Formula & Space group & Case & lab value & Theory & Remark & Result \\
\hline
tetragonal Y2SiCrO8 & I-4 & - & - & DFT (r2SCAN) & - & lattice constant a 4.954 Å; lattice constant c 11.12 Å; density 4.698 g/cm³; mean distance to the nearest neighbour 1.776 Å; shortest distance from Si to its first shell of neighbours 1.656 Å; longest distance from Si to its first shell of neighbours 1.656 Å \\
orthorhombic Ni$_{2}$PtCo$_{3}$W$_{2}$ & Pmm2 & -1.5% uniaxial deformation along [001] & - & DFT (r2SCAN) & - & lattice constant a 3.529 Å; lattice constant b 5.289 Å; lattice constant c 5.173 Å; density 14.74 g/cm³; mean distance to the nearest neighbour 2.494 Å; shortest distance from Co to its first shell of neighbours 2.458 Å \\
tetragonal ScGdSi & I4/mmm & - & a = 4.234, c = 15.443 Å (powder X-ray diffraction) & DFT-PBEsol & - & lattice constant a 4.167 Å; lattice constant c 15.45 Å; density 5.701 g/cm³; mean distance to the nearest neighbour 2.910 Å \\
tetragonal Al$_{2}$Pd$_{5}$U & I4/mmm & (110)-plane biaxial strain: +0.75% & - & DFT-PBEsol & - & lattice constant a 4.125 Å; lattice constant c 14.79 Å; density 10.88 g/cm³; mean distance to the nearest neighbour 2.654 Å; shortest distance from Pd to its first shell of neighbours 2.574 Å; longest distance from Pd to its first shell of neighbours 3.183 Å \\
Ge3AsO4F3 & R3 & at 2 GPa & - & DFT (r2SCAN) & - & lattice constant a 11.29 Å; lattice constant c 4.546 Å; density 4.112 g/cm³; mean distance to the nearest neighbour 1.798 Å; shortest distance from As to its first shell of neighbours 1.692 Å; longest distance from As to its first shell of neighbours 1.693 Å \\
orthorhombic Cu$_{3}$Co$_{4}$Fe & Pmmm & (100)-plane biaxial strain: +3% & - & DFT-PBEsol & - & lattice constant a 3.345 Å; lattice constant b 3.684 Å; lattice constant c 7.154 Å; density 9.084 g/cm³; mean distance to the nearest neighbour 2.445 Å; shortest distance from Fe to its first shell of neighbours 2.455 Å \\
Heusler SnCuNi$_{2}$ & - & - & a = 5.932 Å (diffraction) & DFT (r2SCAN) & - & lattice constant a 5.916 Å; density 9.612 g/cm³; mean distance to the nearest neighbour 2.562 Å \\
orthorhombic Zn$_{2}$AuCdY$_{4}$ & Pmm2 & - & - & DFT (r2SCAN) & - & lattice constant a 3.626 Å; lattice constant b 5.105 Å; lattice constant c 10.18 Å; density 7.010 g/cm³; mean distance to the nearest neighbour 3.085 Å \\
orthorhombic YCl$_{3}$ & Pmmn & - & YCl3 (C2/m): density 2.67 g/cm³ & HSE06+D3 & - & lattice constant a 3.599 Å; lattice constant b 6.951 Å; lattice constant c 9.263 Å; density 2.798 g/cm³; mean distance to the nearest neighbour 2.651 Å \\
MnP-type MoAs & Pnma & -2% biaxial strain in the (001) plane & - & DFT (r2SCAN) & - & lattice constant a 5.918 Å; lattice constant b 3.313 Å; lattice constant c 6.484 Å; density 8.930 g/cm³; mean distance to the nearest neighbour 2.524 Å; shortest distance from Mo to its first shell of neighbours 2.524 Å \\
monoclinic NbTa$_{3}$O$_{10}$ & Cm & under 8 GPa & - & DFT (r2SCAN) & doubtful: the cell's symmetry or starting geometry may have kept it from a lower structure & lattice constant a 7.528 Å; lattice constant b 7.494 Å; lattice constant c 6.678 Å; density 7.319 g/cm³; change in volume -6.898 % \\
CuPt-type GaInP$_{2}$ & - & 50% unlike-species pairs, R3m ordering & - & DFT (r2SCAN) & - & lattice constant a 4.013 Å; lattice constant c 78.98 Å; density 4.459 g/cm³; mean distance to the nearest neighbour 2.409 Å \\
trigonal Al$_{3}$InB$_{2}$N$_{6}$ & P3m1 & under 10 GPa & - & DFT (r2SCAN) & - & lattice constant a 2.961 Å; lattice constant c 14.71 Å; density 4.479 g/cm³; mean distance to the nearest neighbour 1.723 Å; mean distance from the In site to its 4 nearest neighbours 2.043 Å \\
Zr2Nb2AlGa & P4/nmm & - & - & DFT (r2SCAN) & - & lattice constant a 3.877 Å; lattice constant c 15.31 Å; density 6.712 g/cm³; mean distance to the nearest neighbour 2.793 Å \\
tetragonal Al$_{2}$Co$_{2}$Ir$_{2}$CuHf & P$\bar{4}$m2 & (001)-plane biaxial strain: +1.5% & - & DFT (r2SCAN) & - & lattice constant a 4.282 Å; lattice constant c 5.912 Å; density 12.23 g/cm³; mean distance to the nearest neighbour 2.580 Å; shortest distance from Ir to its first shell of neighbours 2.568 Å; longest distance from Ir to its first shell of neighbours 3.097 Å \\
Sc2In2P3F3 & C2 & +1.5% uniaxial strain along [010] & - & hybrid DFT (HSE06) & - & lattice constant a 11.60 Å; lattice constant b 6.009 Å; lattice constant c 6.821 Å; density 3.791 g/cm³; mean distance to the nearest neighbour 2.263 Å; shortest distance from P to its first shell of neighbours 2.445 Å \\